First-principles data

| compound | symmetry | system | functional | E_form [eV per atom] | experiment |
|---|---|---|---|---|---|
| trigonal Eu2HClF2 | P-3m1 | - | r2SCAN | -2.88 | - |
| tetragonal CaBa2F6 | I4/mmm | - | r2SCAN0 | -4.24 | - |
| tetragonal TaLuO4 | P4/nbm | - | r2SCANh | -3.31 | - |
| Lu7Ni2B4C7 | I4/mmm | - | r2SCAN | -0.65 | - |
| rhombohedral Sb8Te3 | R-3m | - | PBE | -0.06 | - |
| orthorhombic NaKSe | Pnma | - | HSE06 | -1.21 | - |
| hexagonal Co2HCl3 | P6_322 | - | r2SCAN+U | -0.62 | - |
| UMn4P2 | P42/mnm | - | r2SCAN | -0.65 | - |
| hexagonal Mo2MnO7 | P-6m2 | - | r2SCAN | -2.04 | - |
| Cs2HgSn | P3121 | - | r2SCAN | -0.26 | - |
| AgFeS2 | I-42d | - | PBE | -0.29 | - |
| orthorhombic Ga2NiCa | Cmcm | - | r2SCAN+rVV10 | -0.53 | - |
| cubic Mn6ReN2H7 | Fm-3m | - | r2SCAN+rVV10 | -0.12 | - |
| MgGeF6 | R-3 | - | r2SCAN+rVV10 | -3.18 | - |
| CaEuBe2O4 | I-4 | - | r2SCAN | -2.84 | - |
| hexagonal CoBaO3 | P6_3/mmc | - | r2SCAN | -1.96 | - |
| MnRuO4 | I41md | - | r2SCAN+U | -1.57 | - |
| δ-SnAu | - | - | r2SCAN+rVV10 | -0.14 | formation enthalpy -30.5 kJ/mol (at 273 K, by metal solution calorimetry) |
| tetragonal InCuF6 | P4_2nm | - | HSE06 | -2.04 | - |
| ThRh2Sn | I4/mmm | no spin | r2SCAN | -0.70 | - |
| cubic Pd2ScY | Fm-3m | - | r2SCAN | -0.87 | - |
| monoclinic Mn2La3As2F7 | C2/m | - | r2SCAN+U | -3.20 | - |
| orthorhombic CaC2 | Immm | - | r2SCAN | 0.00 | CaC2 (I4/mmm): formation enthalpy -62.7 kJ/mol (298 K) |
| monoclinic Rb2Si2O5 | P2_1/c | - | r2SCAN+rVV10 | -2.75 | Rb2Si2O5 (phase not stated): formation enthalpy -587.5 kcal/mol, or -2.8307 eV/atom (298 K) |
| monoclinic TcLaKO4 | C2/m | - | r2SCAN | -2.51 | - |
| monoclinic Cr5TlTe8 | C2/m | - | r2SCAN+rVV10 | -0.44 | - |
| triclinic SBr2 | P-1 | - | r2SCAN+D4 | -0.02 | - |
| Fe4CoRh3 | Im-3m | - | r2SCAN | -0.21 | - |
| hexagonal Al3Pd2FeY3 | P-62m | - | r2SCAN | -0.68 | - |
| triclinic TiCCl4F4 | P-1 | - | r2SCAN | -1.89 | - |
| tetragonal ReWTa | P4mm | - | r2SCAN | -0.28 | - |
| tetragonal Mn5Mg2LiGe4 | P4mm | - | r2SCAN | -0.25 | - |